Simulation summary

r2SCAN gives Pd2Tl in P63/mmc, no. 194 a lowest plasma frequency ωp along any direction of 3.68 eV, a largest plasma energy ħω_p along any direction of 5.89 eV, an rms electron velocity at the Fermi level of 7.61 10⁵ m/s, a ρλ product of 14.3 10⁻¹⁶ Ω m², a ρλ figure of merit along the optimum axis of 11.8 10⁻¹⁶ Ω m² and a worst-axis ρλ product of 24.6 10⁻¹⁶ Ω m².
PBEsol with the coupling to phonons gives PdAu2 in Cmcm, no. 63 a Sommerfeld coefficient of 2.39 mJ/(mol K²).
r²SCAN+D4 gives (C3H7N6)2Cl2·H2O in Cmc21 a heat of formation of -0.39 eV atom⁻¹.
r2SCAN gives Th2Mo2C3 in C2/m an electrical resistivity due to phonon scattering at 300 K in the direction of highest conductivity, calculated with r²SCAN of 27.49 μΩ cm.
PET-OMat, Reuss's bound at 300 K (on a structure that the potential relaxed and DFT didn't) predicts that NiAs2O6 in P-31m, no. 162 has a Reuss-averaged bulk modulus BR at 300 K (ML potential) of 127 GPa.
r²SCAN+rVV10 gives AgBi2O2I3 in I4/mmm, no. 139 a magnetic moment per atom of 0.00 μB/atom.
rev-vdW-DF2 gives KCu2S2 in P-3m1, no. 164 a V/N of 19.2 Å³/atom.
r2SCAN predicts that K2TaSbO6 in Imma, no. 74 has a magnetic moment per atom of 0.00 μB/atom.
r²SCAN+rVV10 gives AgCdScI6 in P312 a crystallographic density Dx of 5.36 g/cm3, an energy relative to competing phases of 14 meV atom⁻¹ and an E_coh per atom of 2.86 eV atom⁻¹.
HSE06 gives Ba4N2HI in R-3m a calculated Eg of 1.96 eV.
LDA predicts that Tc2MnSi in Fm-3m, no. 225 has a 1/α at 30.4 nm (TDDFT) of 14.9 nm, a 1/α at 58.4 nm (TDDFT) of 6.9 nm, a 30.4 nm reflectivity calculated with time-dependent DFT of 0.67 % and a 58.4 nm reflectivity calculated with time-dependent DFT of 21.6 %.
r²SCAN+D3 gives alpha-SbBr3 a V/N of 34.2 Å³/atom. As measured, it has a volume of 34.39 Å³/atom (diffraction).
HSE06 predicts that FeNiP4 in P21, no. 4 has a calculated Eg of 1.03 eV.
HSE06 gives RbMgBi in P4/nmm, no. 129 a calculated Eg of 0.95 eV.
HSE06+D3 predicts that Si2H in R-3m has a calculated Eg of 1.90 eV.
r2SCAN gives MAB phase Mo2AlB2 in Cmmm, no. 65 a crystallographic density Dx of 7.23 g/cm3, an energy relative to competing phases of 23 meV atom⁻¹, an E_coh per atom of 5.91 eV atom⁻¹ and a DOS at the Fermi level of 0.37 per eV per atom.
r2SCAN predicts that Bi2CdHfO6 in R3 has a magnetic moment per atom of 0.00 μB/atom.
PBEsol predicts that Ca2AlGe2 in P4/mbm, no. 127 has a crystallographic density Dx of 3.85 g/cm3 and a DOS at the Fermi level of 0.44 per eV per atom.
r²SCAN+rVV10 predicts that CsCuO2 in Cmcm, no. 63 has a V/N of 20.4 Å³/atom. Measurements on it find a volume of 21.59 Å³/atom (diffraction).
a switching path (energies and Berry phases in r²SCAN) gives NaNbMoO6 in P21, no. 4 an ideal switching field of 29.5 MV/cm.
r2SCAN gives BiGeAsO6 in P312, no. 149 an electron effective mass for density of states calculations of 0.44 mₑ, a lightest principal electron mass of 0.39 mₑ, a heaviest principal electron mass of 0.64 mₑ, a CB to CB+1 separation ΔE at the CBM k-point of 1.38 eV, a valence-band DOS effective mass of 0.99 mₑ and a minimum eigenvalue of the hole effective-mass tensor of 0.43 mₑ.
r²SCAN, of the electrons alone predicts that TlLaCdSe3 in R3m has a refractive index n of 2.646 and a linear birefringence of 0.003.
r²SCAN+rVV10 predicts that ScBrCl4 in C2/c, no. 15 has a G of 6.1 GPa and a Young's modulus of 15.6 GPa.
r²SCAN+D4 gives SbSiTe3 in R-3, no. 148 a heat of formation of -0.14 eV atom⁻¹.
r2SCAN gives NaTa(BO3)2 in P-31c, no. 163 a V/N of 11.1 Å³/atom.
r²SCAN+rVV10 predicts that Ga3P3Se2S10 in P1, no. 1 has a V/N of 22.7 Å³/atom.
PBEsol, quasi-harmonic to first order gives GdCo4B4 in P42/nmc, no. 137 a DFT-PBEsol average linear TEC in the range 300–1000 K of 7.8 ×10⁻⁶ K⁻¹, a mean linear thermal expansivity at 300 K calculated with the PBEsol functional of 6.3 ×10⁻⁶ K⁻¹, a mode-averaged Grüneisen parameter at 300 K calculated with the PBEsol functional of 1.33 and a PBEsol temperature derivative of pressure at constant volume at 300 K of 4.60 MPa/K.
r²SCAN with spin-orbit coupling predicts that Ga2Sb2Te5 in P3m1, no. 156 has a r2SCAN spin splitting at the valence band maximum of 0.000 meV, a r2SCAN-calculated Rashba SOC parameter α of the VB edge of 0.19 eV Å, a uniaxial share of the spin texture around the valence band maximum, calculated with r2SCAN of 50 %, an overall uniaxial spin fraction at the valence band maximum in r²SCAN of 50 % and a CB-edge spin splitting Δc from r2SCAN of 0.000 meV.
r²SCAN+D4, averaged at 300 K gives AlGeTe3 in P-31m, no. 162 an average effective mass of holes of 0.54 mₑ.
r²SCAN+U predicts that LiCoAl2O5 in P2/m has a heat of formation of -2.46 eV atom⁻¹.
r²SCAN+rVV10, without spin-orbit coupling, averaged at 300 K gives Li2BaP2 in I4/mmm, no. 139 an average effective mass of holes of 0.58 mₑ.
PBEsol predicts that YMg2Cd in F-43m has a crystallographic density Dx of 4.54 g/cm3 and a DOS at the Fermi level of 0.44 per eV per atom.